{"formula": "α-Sn", "sg": "Fd-3m", "case": "Re substituting for Sn, 1 in 32", "xc": "DFT-PBEsol", "substitution energy [eV]": 3.9}
{"formula": "SnGeSi4N8", "sg": "Pm", "xc": "GFN1-xTB (tight binding)", "mh* (harmonic average over directions) [m_0]": 2.141, "G_Hill [GPa]": 67.04, "Hill Young's modulus EH [GPa]": 172.9, "frequency of the highest optical mode at Γ in the computed cell [cm⁻¹]": 939.5, "ΔE_mix vs. P21/m GeSi₂N₄ and P21/m SnSi₂N₄ [meV per atom]": 12.14, "νH": 0.290}
{"formula": "monoclinic strontium selenate (SrSeO₄)", "sg": "P2₁/c, monoclinic", "case": "Pb-on-Sr substitution, 1 in 4", "xc": "DFT-HSE06", "cell parameter a [angstrom]": 6.939, "b lattice parameter [angstrom]": 7.418, "cell length c [angstrom]": 8.709, "average distance from the dopant site to its 9 nearest neighbors [angstrom]": 2.734, "atomic volume change ΔΩ/Ω0 [%]": 1.151}
{"formula": "CuSiO3", "sg": "Pmma", "case": "Ag substituting for Cu, 1 in 8", "xc": "r²SCANh", "remark": "not the ground state; doubtful", "computed largest spacing between adjacent energy levels near the Fermi level [eV]": 2.122, "computed HOMO-LUMO energy gap ΔEHL [eV]": 2.122, "net spin magnetic moment per cell [μB]": 4, "maximum local spin moment [μB]": 0.737, "lab value": "undoped CuSiO3 (dehydrated dioptase, R-3): band gap = 3.52 eV (powder, 300 K, UV-VIS reflectance)"}
{"formula": "orthorhombic scandium monogermanide (ScGe)", "sg": "Pnma, orthorhombic", "xc": "DFT-HSE06", "near-Fermi-level density of states (DOS, window half-width ≈ 0.4 eV) [states/eV per atom]": 0.363}
{"formula": "(010) monoclinic Sr₂SbSnP surface", "sg": "P2₁/m, monoclinic", "case": "4.4 Å film", "xc": "optB88-vdW", "E_vac − E_CBM [eV]": 3.4}
{"formula": "rhombohedral Ti₃VCN₃", "sg": "R3m, rhombohedral", "xc": "PET-OMAD-S (machine-learned potential)", "lowest optical phonon frequency at Γ (imaginary shown as negative) [cm⁻¹]": 146.2}
{"formula": "rhombohedral Y₂Ni₂Se", "sg": "R3̄m, rhombohedral", "xc": "r²SCAN+rVV10", "net magnetic moment μ [μB/atom]": 0.1}
{"formula": "(010) orthorhombic La₃Ni₃Ge₂ surface", "sg": "Cmcm, orthorhombic", "case": "10.3 Å film", "xc": "HISS", "vacuum work function [eV]": 2.3}
{"formula": "BeCdSSe", "sg": "P3m1", "xc": "DFT-PBEsol", "bulk elastic modulus [GPa]": 63}
{"formula": "cubic VRhSb", "sg": "F4̄3m, cubic", "xc": "r²SCAN+rVV10", "near-Fermi-level density of states (DOS, window half-width ≈ 0.4 eV) [states/eV per atom]": 0.700, "spin polarisation near the Fermi level [%]": 94.11, "maximum local spin moment [μB]": 1.249}
{"formula": "rhombohedral Zr₂Ti₂C₃N", "sg": "R3̄m, rhombohedral", "xc": "vdW-DF3-opt1", "computed bandgap energy [eV]": 0.0}
{"formula": "rock salt indium(III) arsenide", "sg": "Fm3̄m, cubic", "xc": "MS1", "near-Fermi-level density of states (DOS, window half-width ≈ 0.4 eV) [states/eV per atom]": 0.546}
{"formula": "monoclinic Rb₂TeBr₂Cl₂I₂", "sg": "C2/m, monoclinic", "xc": "DFT-r2SCAN", "vt (polycrystal) [km/s]": 1.130, "elastic Debye temperature θD [K]": 112.1}
{"formula": "monoclinic In₄SeS₇", "sg": "Cm, monoclinic", "xc": "r²SCAN+D3(BJ)", "remark": "doubtful", "mh* (harmonic average over directions) [m_0]": 0.660}
{"formula": "RuCuZn2", "case": "(110) film, about 8 Å thick, with Ni for the outermost Cu", "xc": "DFT-HSE06", "near-Fermi-level density of states (DOS, window half-width ≈ 0.2 eV) [states/eV per atom]": 0.500}